Computed values

formula	symmetry	system	observed	theory	remark	result
wurtzite MgTe	P63mc	+1% biaxial strain in the (0001) plane, other dimensions held	-	PBE	without LO-TO splitting	ω_max(Γ) 247 cm^-1
low clinoenstatite MgSiO3	-	[010], [001] shear strain component = +1.12%	-	PBE	doubtful	direction-averaged hole mass mh (harmonic mean) 6.902 m0
wurtzite GaN	-	+0.5% strain applied along the [11-20] axis	unstrained GaN (hexagonal, P63mc): band gap 3.4 eV	HSE06@PBE	-	calculated band gap 2.89 eV
ordered PtGe0.25Si0.75	#6	-0.5% strain applied along the [010] axis	-	WC	-	density of states N(E) averaged over approximately EF ± 0.2 eV 0.231 states/eV per atom
MnSn3Te4	#221	-	-	SevenNet-0 (machine-learned potential)	not the ground state; without LO-TO splitting	ω_max(Γ) 62 cm^-1
LiAlHf2O6	#123	-	-	SevenNet-0 (machine-learned potential)	-	volume per atom 13.1 Å³ per atom
Zr2TiPdSi4	#6	+1.5% strain applied along the [001] axis	-	AM05	-	density of states N(E) averaged over approximately EF ± 0.2 eV 0.412 states/eV per atom
Pb2TiSnO6	#99	-	-	PBE	-	calculated minimum direct energy gap 2.095 eV
CuO	-	freestanding sheet	-	PBEsol	-	work function 4.96 eV
Na3Bi2	C2/c	-	-	PBEsol	-	ρ 5.422 g/cm^3; mean NN distance 3.180 Å; lattice parameter a 8.468 Å; unit-cell edge length b 8.814 Å; c lattice constant 8.209 Å; cell angle beta (conventional cell) 103.2 degrees
TiMoS4	#187	-	-	GFN1-xTB (tight binding)	doubtful: it relaxed to a cell whose proportions differ from the given one's by over 8%	elastic constant C33 80.05 GPa; elastic constant C44 3.78 GPa; VRH Poisson's ratio 0.345
Cu2Sc3GaO8	#166	-	-	HSE06	-	max. atomic spin moment ms 0.803 Bohr magnetons
RbCl	#225	cell parameters taken from KCl	unstrained RbCl (NaCl structure, Fm-3m): bulk modulus 15.6 GPa (298 K, adiabatic)	PBE	-	bulk modulus B0 28 GPa
ordered BaI0.25Cl1.75	#6	-	-	LDA	-	Debye characteristic temperature from elastic data 201.2 K
Ca2NH	#164	-3% strain applied along the [0001] axis	-	PBEsol	-	calculated band gap 1.48 eV
cubic perovskite BaRuO3	-	-	BaRuO3 (R-3m): volume 13.78 Å³/atom (diffraction)	PBE	doubtful	volume per atom 13.2 Å³ per atom
TiSi2O6	#5	-	-	HSE06	-	calculated band gap 6.04 eV
monoclinic Ga2O3	-	+1% (100) biaxial strain	unstrained Ga2O3 (C2/m): volume 10.44 Å³/atom (273 K, diffraction)	GFN1-xTB (tight binding)	-	volume per atom 11.3 Å³ per atom
Zr3Ge3N8	#146	-	-	r2SCAN	doubtful	me* 2.04 m0
Y4AlN5	#139	-	-	PBEsol	-	lowest zone-center optical phonon frequency (negative if imaginary) -304.1 cm^-1
ordered GaP0.5Sb0.5	#156	cell parameters taken from Al2PSb	-	PBE	without LO-TO splitting	ω_max(Γ) 326 cm^-1
Bi2Te2Se	#166	-4.5% (0001) biaxial strain	unstrained Bi2Te2Se (R-3m): highest zone-centre phonon 154.7 cm⁻¹ (4 K, Raman scattering)	PBE+D3(BJ)	without LO-TO splitting	ω_max(Γ) 162 cm^-1
BaLa2Cu2O6	#139	-	-	SevenNet-0 (machine-learned potential)	-	volume per atom 14.4 Å³ per atom
ZnGePAs	#24	-	-	SevenNet-l3i5 (machine-learned potential)	-	volume per atom 21.9 Å³ per atom